| crystal | symmetry | system | functional | remark | result | expt. |
|---|---|---|---|---|---|---|
| AsB3In2P4 | R3m | - | HSE12s | - | computed bandgap energy 0.00 eV | - |
| ordered Zn0.5Hg0.5C2N2Se1.5S0.5 | P1 | - | DFT (PBEsol) | - | Debye temperature from elastic constants 117.4 K | - |
| Bi2In2Se5 | P-3m1 | -3% biaxial strain in the (0001) plane | r2SCAN+D4 | - | computed bandgap energy 0.00 eV | - |
| As2CoO6 | P-31m | - | HSE06 hybrid DFT | not the ground state | maximum site-projected spin moment 2.757 Bohr magnetons | ordered moment = 2.66 μB (for Co, low-temperature neutron powder diffraction) |
| 8H-CSi | P6_3mc | +0.5% biaxial strain in the (0001) plane | r2SCAN meta-GGA | - | lowest q = 0 optical phonon frequency ν_opt (minus sign if imaginary) 115.2 cm-1; isotropic average of the lattice thermal conductivity tensor at 300 K 329.1 W/mK; lattice thermal conductivity κ_⊥ (normal to c) at 300 K 369.4 W/mK; lattice thermal conductivity κ_L along c at 300 K 248.5 W/mK; average lattice thermal conductivity of the isotopically pure crystal at 300 K 369.9 W/mK | CSi (4H, P63mc): thermal conductivity = 4.9 W/(cm K) (very high purity, lightly n-type), thermal conductivity = 4.8 W/(cm K) (single crystal, 5e+15 carriers per cm³, in the basal plane, 298 K, n-type, steady-state temperature difference); unstrained CSi (6H, P63mc): thermal conductivity = 273 W/(m K) (single crystal, along c, 300 K, semi-insulating) |
| Ba2HfO6Ta | P4/mmm | - | PBEsol+U | - | V/N 13.9 Å^3/atom | - |
| rhombohedral BaO3Ti | - | +1.6% biaxial strain in the (0001) plane | HSE06 hybrid DFT | - | computed smallest direct gap 4.493 eV | unstrained BaO3Ti (P4mm): smallest direct gap = 3.05 eV (298 K, optical absorption) |
| CaCd2Rb2Te4 | C2/m | - | SOGGA11 | - | V/N 42.9 Å^3/atom | - |
| BeHgMg2S4 | R3m | - | B3LYP | - | bulk elastic modulus 59 GPa | - |
| InNi2 | Fd-3m | - | TPSS | - | average DOS within approximately ±0.2 eV of the Fermi level 1.244 states/eV per atom | - |
| AlSb | F-43m | +2% biaxial strain in the (111) plane | DFT (PBEsol) | - | computed smallest direct gap 1.068 eV | unstrained AlSb (F-43m): smallest direct gap = 2.15 eV |
| Ag4CaP2 | R-3m | - | r2SCAN meta-GGA | without LO-TO splitting | highest Γ-point phonon frequency 223 cm-1 | - |